| compound | space group | case | functional | remark | result | experiment |
|---|---|---|---|---|---|---|
| In4Se3S | P3m1 | - | LDA | doubtful: it includes the strain energy of another functional's geometry | formation energy -0.5 eV per atom | - |
| CsBiO3 | Pm-3m | - | PBEsol | - | volume 16 Å³ per atom | - |
| ε-FeSi | - | at 8 GPa | HSE06 | doubtful: the step to a band edge, which was taken from another method's bands, may not hold here | calculated band gap 1.4 eV | FeSi (B20 cubic chiral, P213) at ambient pressure: band gap = 0.06 eV (single crystal, electrical resistivity) |
| hexagonal Sr2Y2CP2 | No. 187 | - | PET-MAD-S 1.6 (machine-learned potential) | - | volume 27 Å³ per atom | - |
| trigonal SiO2 | No. 152 | ε_biax = +3.6% in the (0001) plane | LDA | - | static dielectric constant 5 | unstrained SiO2 (quartz, P3121): static permittivity = 4.5 (approximate) |
| hexagonal Ni2Si | No. 189 | at 5 GPa | PBEsol | - | density of states within about 0.2 eV of the Fermi level 0.388 states/eV per atom | - |
| monoclinic YIn2Al2N5 | No. 8 | -2% strain applied along the [010] axis | PBE | - | lattice constant a 11.41 Å; lattice constant b 3.330 Å; lattice constant c 8.445 Å; density 5.290 g/cm³; mean distance to the nearest neighbour 1.995 Å; shortest distance from Al to its first shell of neighbours 1.897 Å | - |
| Ge3SSe2 | P-3m1 | - | MACE-MPA-0 (machine-learned potential) | - | volume 22 Å³ per atom | - |